{"compound": "L12 Fe3Ga", "space_group": "Pm-3m", "system": "+0.75% uniaxial strain along [111]", "method": "PBEsol+SOC", "calculated band gap [eV]": 0.00}
{"compound": "CaSiF6", "space_group": "R-3", "method": "DFT-HSE06", "calculated band gap [eV]": 9.78}
{"compound": "AlSe", "system": "sheet, +2% biaxial strain in its plane", "method": "DFT-PBEsol", "calculated band gap [eV]": 1.85}
{"compound": "PtSn4 intermetallic", "space_group": "Ccce", "system": "[010]–[001] shear strain: +0.75%", "method": "HSE12s", "calculated band gap [eV]": 0.00, "observed": "unstrained PtSn4 (orthorhombic PtSn4 type, Ccce): band gap = 0 eV (metallic, no gap)"}
{"compound": "tetragonal AgGaS2", "method": "HSE06@PBE", "calculated band gap [eV]": 2.21, "observed": "band gap = 2.62 eV (298 K)"}
{"compound": "Cd4S2SeTe", "space_group": "P3m1", "system": "-2% uniaxial strain along [0001]", "method": "PBE0", "calculated band gap [eV]": 1.45}
{"compound": "lutetium cobalt copper carbide (LuCo3CuC)", "space_group": "P6/mmm", "method": "MS-PBEl", "calculated band gap [eV]": 0.00}
{"compound": "B5AlN4P2", "space_group": "R3", "system": "under biaxial strain of +0.5% in the (0001) plane", "method": "rSCAN", "calculated band gap [eV]": 2.75}
{"compound": "NaGaSe2", "space_group": "Ibam", "method": "HSE06+D3", "calculated band gap [eV]": 2.66}
{"compound": "MoAl2", "space_group": "P6422", "method": "DFT-HSE06", "calculated band gap [eV]": 0.00, "observed": "MoAl2 (phase not stated): band gap = 0 eV (metallic, no gap)"}
{"compound": "Cu4I3Cl", "space_group": "P-43m", "system": "-1% biaxial strain in the (001) plane", "method": "DFT-PBEsol", "calculated band gap [eV]": 0.89}
{"compound": "V5MnFe4 intermetallic", "space_group": "P4/mmm", "method": "PBEsol+DMFT", "calculated band gap [eV]": 0.00}
{"compound": "Ba4AgAu2Bi intermetallic", "space_group": "R3m", "system": "R3m ordering, 75% unlike pairs", "method": "HSE12s", "calculated band gap [eV]": 0.00}
{"compound": "CsCl-type CoSi", "space_group": "Pm-3m", "system": "-4.5% biaxial strain in the (001) plane", "method": "GW (G0W0@PBEsol)", "calculated band gap [eV]": 0.00}
{"compound": "ScAl3BN5", "space_group": "Cm", "method": "DFT-HSE06", "calculated band gap [eV]": 3.51}
{"compound": "MnRh2Ga intermetallic", "space_group": "I4/mmm", "system": "fixed VRh2Ga cell", "method": "DFT-r2SCAN", "calculated band gap [eV]": 0.00}
{"compound": "indium gallium phosphide (InGaP2)", "space_group": "P3m1", "system": "under biaxial strain of -1.5% in the (0001) plane", "method": "GLLB-SC", "calculated band gap [eV]": 1.48, "observed": "InGaP2 (phase not stated): band gap = 1.83 eV (p-type)"}
{"compound": "cadmium mercury sulfide (CdHg3S4)", "space_group": "P-43m", "system": "under biaxial strain of +1.5% in the (110) plane", "method": "DFT-HSE06", "calculated band gap [eV]": 0.71}
{"compound": "yttrium sulfide (Y2S3)", "space_group": "Ia-3", "method": "DFT-r2SCAN", "calculated band gap [eV]": 2.61, "observed": "Y2S3 (monoclinic, P21/m): band gap = 2.58 eV"}
{"compound": "Ba2Sc2S5", "space_group": "Ima2", "system": "on the lattice of Ba2Lu2S5", "method": "WC", "calculated band gap [eV]": 1.48}
{"compound": "Sc6CN2", "space_group": "C2/m", "method": "DFT-HSE06", "calculated band gap [eV]": 0.00}
{"compound": "cesium rubidium nickel hydride (CsRbNiH4)", "space_group": "I-4m2", "method": "DFT-HSE06", "calculated band gap [eV]": 2.81}
{"compound": "Fe2Co2Pd3", "space_group": "R3m", "system": "+0.8% biaxial strain in the (0001) plane", "method": "DFT-r2SCAN", "calculated band gap [eV]": 0.00}
{"compound": "Ti4Fe5Ga intermetallic", "space_group": "P4/mmm", "method": "HSE12", "calculated band gap [eV]": 0.00}
{"compound": "TiRu5Al4", "space_group": "P4/mmm", "method": "LAK", "calculated band gap [eV]": 0.00}
{"compound": "AgSe2O5", "space_group": "C2/c", "method": "M06-SX", "calculated band gap [eV]": 0.00}
{"compound": "CaO6Cl2", "space_group": "C2/c", "method": "DD-r2SCANH", "calculated band gap [eV]": 8.92}
{"compound": "Zr8W intermetallic", "space_group": "I4/mmm", "system": "under biaxial strain of +0.5% in the (001) plane", "method": "HSE12", "calculated band gap [eV]": 0.00}
{"compound": "titanium vanadium carbide (TiV3C3)", "space_group": "R3m", "system": "under biaxial strain of -1.5% in the (0001) plane", "method": "GAM", "calculated band gap [eV]": 0.00}
{"compound": "Y2Co4Si3P", "space_group": "P4mm", "system": "under uniaxial strain of +2% in the [110] direction", "method": "DFT-HSE06", "calculated band gap [eV]": 0.00}
{"compound": "In2Al5As4P3", "space_group": "R3m", "method": "DFT-HSE06", "calculated band gap [eV]": 1.44}
{"compound": "ScRuCuSn intermetallic", "space_group": "F-43m", "system": "fixed ScCoCuSn cell", "method": "DFT-HSE06", "calculated band gap [eV]": 0.00}